PET-OMat-S (machine-learned potential) run on orthorhombic Mn3FePd3Ni in Imm2, +3% uniaxial strain parallel to [100] (remark: not the ground state) finished: volume = 14.3 Å³ per atom
PET-OMat-S (machine-learned potential) run on AlBNAs in R3m, -0.75% biaxial strain in the (10-10) plane finished: volume = 12.5 Å³ per atom
r2SCAN run on B2 LiMg finished: volume = 20.3 Å³ per atom
PBE run on rhombohedral ordered Ta0.8Nb0.2C in R-3m, -3% uniaxial strain parallel to [0001] finished: volume = 11.1 Å³ per atom
LDA run on Cu in Fm-3m finished: volume = 10.9 Å³ per atom; vs measured: volume = 11.49 Å³/atom (180 K, diffraction)
r2SCAN+D3(BJ) run on trigonal ZrTaSnSe6 in P3m1, +0.5% uniaxial strain parallel to [11-20] finished: volume = 24.6 Å³ per atom
LDA run on ReRu9 in P-6m2, -0.5% biaxial strain in the (0001) plane finished: volume = 13.0 Å³ per atom
SevenNet-l3i5 (machine-learned potential) run on rhombohedral TiSn3S8 in R-3m, +2% uniaxial strain parallel to [1-100] finished: volume = 23.7 Å³ per atom
PBE run on tetragonal tin(IV) oxide in P42/nmc finished: volume = 12.1 Å³ per atom; vs measured: SnO2 (P42/mnm): volume = 11.91 Å³/atom (diffraction)
r2SCAN run on orthorhombic titanium monosilicide in Cmmm finished: volume = 14.4 Å³ per atom
PET-OMAD-S (machine-learned potential) run on orthorhombic silver gallium disulfide in Amm2 finished: volume = 21.4 Å³ per atom; vs measured: AgGaS2 (I-42d): volume = 21.30 Å³/atom (diffraction)
SevenNet-0 (machine-learned potential) run on tetragonal ordered ZnSe0.8Te0.2 in I-4m2, biaxial ε_∥ = +2%, (100) plane finished: volume = 25.3 Å³ per atom
GFN1-xTB (tight binding) run on rhombohedral ordered AlAs0.75Sb0.25 in R3m, at 8 GPa finished: volume = 20.6 Å³ per atom
PBEsol run on orthorhombic LiMnRhO4 in Imma finished: volume = 10.1 Å³ per atom
MACE-MPA-0 (machine-learned potential) run on TiV2Si2C5 in R3m finished: volume = 11.5 Å³ per atom
CHGNet 0.3.0 (machine-learned potential) run on GaAl3N4 in P-43m, at 12 GPa finished: volume = 10.3 Å³ per atom
PET-OMAD-S (machine-learned potential) run on tetragonal ordered W0.5Mo0.5O3 in P4/mmm finished: volume = 13.7 Å³ per atom
PET-OMAD-S (machine-learned potential) run on zincblende scandium(III) nitride, at 4.5 GPa finished: volume = 13.7 Å³ per atom; vs measured: ScN (Fm-3m) at ambient pressure: volume = 11.39 Å³/atom (diffraction)
GFN1-xTB (tight binding) run on beta-trisilicon tetranitride, biaxial ε_∥ = +1%, (10-10) plane finished: volume = 11.5 Å³ per atom; vs measured: unstrained Si3N4 (P63/m): volume = 10.39 Å³/atom (150 K, diffraction)
PET-MAD-S 1.6+D3(BJ) (machine-learned potential) run on B1 zinc monoxide, biaxial ε_∥ = -1%, (001) plane finished: volume = 9.5 Å³ per atom; vs measured: unstrained ZnO (P63mc): volume = 11.90 Å³/atom (293 K, diffraction)
PBEsol run on cubic Ba3WSe6 in Fm-3m finished: volume = 31.7 Å³ per atom
PBE run on hexagonal titanium(IV) oxide in P6222, biaxial ε_∥ = -1%, (10-10) plane finished: volume = 20.0 Å³ per atom; vs measured: unstrained TiO2 (P42/mnm): volume = 10.38 Å³/atom (diffraction)
r2SCAN+rVV10 run on Cr3RuCN3 in P3m1 finished: volume = 8.5 Å³ per atom
GFN1-xTB (tight binding) run on tetragonal ordered AlP0.5As0.5 in P-4m2, P-4m2 atomic arrangement with 22% mixed pairs finished: volume = 21.5 Å³ per atom